Simulation summary

Formula; Symmetry; Case; experiment; Functional; Remark; Result
Ag3CdGa2Te6; Pm; -; -; OFR2; -; E_f -0.2 eV per atom
monoclinic Zn5MgO6; Cm, #8; -; -; HSE06; -; mean atomic volume 12 Å³ per atom
Na6HgTe3; I4/mmm; -; -; HSE06; -; calculated min. direct gap 1.72 eV
tetragonal Cd3MgY8Se16; P-4m2, #115; -; -; r2SCAN+rVV10; -; calculated VBM–CBM gap 1.2 eV
orthorhombic LaAs3O9; C2221, #20; -; -; r²SCAN; -; "volumetric mass density 4.16 g/cm3; decomposition energy ΔEd (compound minus competing phases) 31 meV/atom; cohesive energy Ec 4.76 eV per atom"
orthorhombic IrCoSc2Si2; Pmc21, #26; -; -; r²SCAN; -; E_f -1.0 eV per atom
monoclinic AlLiGe2N4; Pc, #7; -; -; r²SCAN; -; E_f -0.8 eV per atom
CdZn19Sn20N40; P-4; -; -; HSE06; -; calculated VBM–CBM gap 1.2 eV
cubic Co7Hf4Si4; P-43m, #215; -; -; r²SCAN; -; "largest site-resolved magnetic moment 1.26 μB; net magnetization 0.33 T; absolute spin polarisation at the Fermi level 45 %; magnetic energy difference ΔE = E_other − EFM (lowest-energy other order) 25 meV per magnetic atom"
triclinic InMg11Se4S8; P1, #1; -; -; r2SCANh; -; calculated band gap in the presence of spin-orbit coupling 1.30 eV
ScAu2Al; P63/mmc; -; -; r²SCAN; -; mean atomic volume 18 Å³ per atom
(311) cubic Al3Zn surface; Pm-3m, #221; -; -; r²SCAN; -; WF 4.3 eV
CoBe4Al; F-43m; -; -; r²SCAN; -; calculated VBM–CBM gap 0.6 eV
monoclinic Al7ScN8; Cm, #8; -; -; r2SCAN+rVV10; -; "modulus of elasticity in shear 108 GPa; Young's modulus of elasticity 275 GPa"
(010) orthorhombic BeBa2SiO2N2 surface; Pmna, #53; -; -; r2SCAN+rVV10; -; "semilocal ionization energy 3.57 eV; electron affinity (semilocal DFT) -0.03 eV"
cubic Rh2BeS4; Fd-3m, #227; -; -; r²SCAN; -; mean atomic volume 16 Å³ per atom
triclinic InZn3HgLiS6; P1, #1; -; -; r²SCAN; -; "Eb (hydrogenic donor) 36.3 meV; effective Bohr radius of a hydrogenic donor 20.9 Å; ε_static (point-charge screening) 9.5"
rhombohedral Ta2NaN3; R3m, #160; -; -; r²SCAN; -; E_f -1.1 eV per atom
(114) tetragonal RhCu2SiTe4 surface; I-42m, #121; -; -; r²SCAN; perhaps lowered by a distortion; γ_surf 0.2 J/m²
rhombohedral Be7PdNb; R-3m, #166; -; -; r2SCAN+rVV10; -; "modulus of elasticity in shear 99 GPa; Young's modulus of elasticity 245 GPa"
(01-12) rhombohedral zinc hexafluorozirconate surface; R-3, #148; -; -; r²SCAN; -; E_ads of CO (this calculation's functional) -0.32 eV
tetragonal Al17Ir19Si25; I-4m2, #119; -; -; r²SCAN; -; E_f -0.7 eV per atom
(332) cubic Ag3Ge2Si3P6 surface; I-43m, #217; -; -; r²SCAN; may be polar; γ_surf 1.1 J/m²
monoclinic tripotassium sodium diselenate; -; -; -; r²SCAN; -; incompressibility 34 GPa
orthorhombic C3F4; Pbcn, #60; -; C3F4 (P21/c): volume 12.88 Å³/atom (100 K, diffraction); r2SCAN+rVV10; -; mean atomic volume 11 Å³ per atom
hexagonal niobium digermanide; P6222, #180; -; density 8.295 g/cm³ (CrSi2 type, X-ray density); r²SCAN; -; "volumetric mass density 8.15 g/cm3; decomposition energy ΔEd (compound minus competing phases) -35 meV/atom; cohesive energy Ec 5.05 eV per atom; total DOS at the Fermi energy 0.47 per eV per atom"
(101) orthorhombic In4Pt2Zr5 surface; Cmmm, #65; -; -; r²SCAN; -; WF 4.2 eV
hR24-WB3; R-3m; -; -; PBEsol; -; incompressibility 301 GPa
trigonal Os3Ti2Si; P-3m1, #164; H interstitial; -; r²SCAN; may include the filling of a band; binding energy of a single interstitial H atom -1.15 eV
MnOs2; Cmcm; (010) surface; -; r²SCAN; -; WF 4.8 eV
orthorhombic Bi6Ca4O13; Amm2, #38; -; -; a calculation of effective masses (r2SCAN on HSE06's structure, without spin-orbit coupling); or more; m*e along the heaviest axis 50 mₑ
Zr6CuAu2; Fmmm; (001) surface; -; r²SCAN; -; WF 4.4 eV